First-principles data

Calculations on zinc-blende ZnO with PBE yield an average volume per atom of 12 Å³ per atom. As measured, ZnO (P63mc) has a volume of 11.90 Å³/atom (293 K, diffraction). Calculations on tetragonal KNaFeF₄ (I4mm, no. 107) (at p = 6 GPa) with PBEsol yield a volume change of -9.420 %. Calculations on zinc-blende ZnS with PBEsol yield a volumetric mass density of 4.224 g/cm^3, a mean NN distance of 2.317 angstrom, an a of 5.351 angstrom and a d_min(Zn–any atom) of 2.317 angstrom. In the lab, ZnS (F-43m) shows a density of 4.087 g/cm³ (cubic (-43m), single crystal) and a = 5.41 Å (cubic, 300 K). With GW (G₀W₀@PBE), we obtain for tetragonal ordered Mg₀.₅Zn₀.₅O (P-4m2, no. 115) (+1.5% (001) biaxial strain, out-of-plane dimension fixed) a calculated min. direct gap of 3.444 eV. Measurements on Mg0.5Zn0.5O (alloy, P63mc) find a band gap of 4.5 eV (film).